Simulation summary

DFT-r2SCAN gives Mg3Ag5 (C222) (remark: doubtful: it includes the strain energy of another functional's geometry) an E_form of -0.15 eV/atom. DFT-PBEsol gives ordered ZnS₀.₆Se₀.₄ (R3m, #160) an E_form of -0.75 eV/atom. r²SCAN+rVV10 gives Pt₃NiSi₄ (P2₁/m, #11) (remark: doubtful: it includes the strain energy of another functional's geometry) an E_form of -0.63 eV/atom. MS2 gives wurtzite AlAs (P63mc) (remark: doubtful: it includes the strain energy of another functional's geometry) an E_form of -0.59 eV/atom. Measurements on AlAs (F-43m) find a formation enthalpy of -27.8 kcal/mol (298 K). PBEsol+D3 gives hexagonal GeO₂ (remark: doubtful: it includes the strain energy of another functional's geometry) an E_form of -1.66 eV/atom. As measured, it has a formation enthalpy of -550 kJ/mol (298 K, thermochemical tables). DFT-PBEsol predicts that TiVO4 (Pmc21) has an E_form of -2.76 eV/atom. DFT-r2SCAN predicts that Ti₄C₃N (R-3m, #166) (remark: doubtful: it includes the strain energy of another functional's geometry) has an E_form of -1.29 eV/atom. DFT-PBE gives Au₃Bi₃In₂Sn (P3m1, #156) an E_form of -0.12 eV/atom. MACE-MPA-0 (machine-learned potential) gives pyrite-type AuSb₂ an E_form of -0.08 eV/atom. In experiments on AuSb2 (Pa-3), the formation enthalpy is -19.5 kJ/mol (298 K). DFT-PBE predicts that PdCo₃Si₈ (Cmmm, #65) (remark: doubtful: it includes the strain energy of another functional's geometry) has an E_form of -0.39 eV/atom. WC predicts that SrCaAu₄O₈ (I-4, #82) (remark: doubtful: it includes the strain energy of another functional's geometry) has an E_form of -1.15 eV/atom. PET-OMat-S+D3(BJ) (machine-learned potential) gives a nanosheet of AgAlCl₄ (C2/m, #12) (1 layer) an E_form of -1.32 eV/atom. DFT (LDA) gives Al₂In₂AsSb₃ (Amm2, #38) an E_form of -0.17 eV/atom. DFT (LDA) predicts that a sheet of In6Se5S (Cm) (1 layer) (remark: doubtful: it includes the strain energy of another functional's geometry) has an E_form of -0.48 eV/atom. DFT (LDA) gives PdSe (P4₂/m, #84) (remark: doubtful: it includes the strain energy of another functional's geometry) an E_form of -0.31 eV/atom. DFT-PBEsol predicts that zinc-blende MgO (remark: doubtful: it includes the strain energy of another functional's geometry) has an E_form of -2.64 eV/atom. Measurements on MgO (periclase, Fm-3m) find a formation enthalpy of -601.7 kJ/mol (298 K, coarse crystals).